{"formula": "NbVAl", "sg": "Imma", "xc": "DFT (PBEsol)", "resistivity at 300 K [μΩ cm]": 62.1}
{"formula": "CN", "sg": "Pnnm", "xc": "RS-DDH", "computed band gap [eV]": 5.55}
{"formula": "chalcopyrite BeSiN2", "sg": "I-42d", "case": "at 5 GPa", "xc": "DFT (r2SCAN)", "lattice constant a [Å]": 4.024, "lattice constant c [Å]": 8.072, "density [g/cm³]": 3.308, "mean distance to the nearest neighbour [Å]": 1.739, "shortest distance from Si to its first shell of neighbours [Å]": 1.733, "longest distance from Si to its first shell of neighbours [Å]": 1.733, "measured": "BeSiN2 (wurtzite, P63mc) at ambient pressure: density 3.24 g/cm³ (X-ray density)"}
{"formula": "InBiTe2", "sg": "C2/m", "xc": "DFT (r2SCAN)", "computed band gap [eV]": 0.00}
{"formula": "MoAu6Zn", "sg": "P4/mmm", "xc": "DFT (PBEsol)", "magnetic moment [μB/atom]": 0.33}
{"formula": "RhAg3Zn4", "sg": "P4/mmm", "xc": "SevenNet-l3i5 (machine-learned potential)", "formation energy [eV/atom]": -0.16}
{"formula": "Al2ZnSnN4", "sg": "Pm", "xc": "hybrid DFT (HSE06)", "computed smallest direct gap [eV]": 2.099}
{"formula": "Hf3VCN3", "sg": "Pmmm", "xc": "DFT (r2SCAN)", "remark": "doubtful", "volume [Å³/atom]": 11.4}
{"formula": "Sr2ScO3H", "sg": "I4mm", "xc": "DFT (LDA)", "mean electronic relative permittivity": 4.186, "long-wavelength refractive index (mean over directions)": 2.046, "birefringence (extraordinary less ordinary index)": -0.017}
{"formula": "BeMg4SSe4", "sg": "R3m", "xc": "r2SCAN+D4+SOC", "volume [Å³/atom]": 23.5}
{"formula": "Na2SnZrSeS3", "sg": "Pm", "xc": "DFT (r2SCAN)", "density [g/cm³]": 3.932, "mean distance to the nearest neighbour [Å]": 2.698, "lattice constant a [Å]": 6.958, "lattice constant b [Å]": 3.919, "lattice constant c [Å]": 7.063, "β of the conventional cell [°]": 109.1}
{"formula": "SrZn2GaSi", "sg": "I4mm", "xc": "DFT (r2SCAN)", "resistivity at 300 K [μΩ cm]": 16.0}
{"formula": "RuRh4Ti5", "sg": "P4/mmm", "xc": "DFT (r2SCAN)", "formation energy [eV/atom]": -0.79}
{"formula": "W3Mo", "sg": "Ama2", "xc": "PBEsol+DMFT", "computed band gap [eV]": 0.00}
{"formula": "NaNbO3", "sg": "P4mm", "xc": "hybrid DFT (HSE06)", "computed smallest direct gap [eV]": 4.031, "measured": "NaNbO3 (Pbcm): smallest direct gap 4.45 eV (295 K, spectroscopic ellipsometry)"}
{"formula": "Li2SiN2", "sg": "I4/mmm", "xc": "PET-OMat-S (machine-learned potential)", "lowest optical phonon at the zone centre (negative if imaginary) [cm⁻¹]": 228.5}